How well do first-principles methods describe FeBr3 (R-3)?

Formation energy. Calculations give -0.658 eV/atom with r2SCAN+U+rVV10, -0.449 eV/atom with DFT (PBE), -0.662 eV/atom with r2SCAN+U and -0.679 eV/atom with r2SCAN+rVV10. In the lab it is -268.2 kJ/mol, or -0.6949 eV/atom (formation enthalpy, 298 K), -265.9 kJ/mol, or -0.689 eV/atom (formation enthalpy, 298 K), -64.1 kcal/mol, or -0.695 eV/atom (formation enthalpy, 298 K) and -267 kJ/mol, or -0.692 eV/atom (formation enthalpy, hexagonal).

Density. Calculations give 4.535 g/cm³ with rVV10, 4.529 g/cm³ with r2SCAN+rVV10, 4.18 g/cm³ with r2SCAN+U, 4.47 g/cm³ with r2SCAN+U+rVV10, 3.78 g/cm³ with DFT (PBE) and 4.547 g/cm³ with rev-vdW-DF2. In the lab it is 4.5 g/cm³ (hexagonal).

Cohesive energy. Calculations give 2.71 eV/atom with DFT (PBE) and 3.02 eV/atom with r2SCAN+rVV10. In the lab it is 2.64 eV per atom (heats of formation).

Lattice constant c. Calculations give 17.86 Å with rVV10, 17.79 Å with rev-vdW-DF2 and 18.25 Å with r2SCAN+rVV10. Experiment gives 18.4 Å (α-TiCl3 type, X-ray diffraction) and 18.375 Å (single crystal, single-crystal X-ray diffraction).

Lattice constant a. Calculations give 6.415 Å with r2SCAN+rVV10, 6.48 Å with rVV10 and 6.394 Å with rev-vdW-DF2. In the lab it is 6.42 Å (α-TiCl3 type, X-ray diffraction) and 6.4 Å.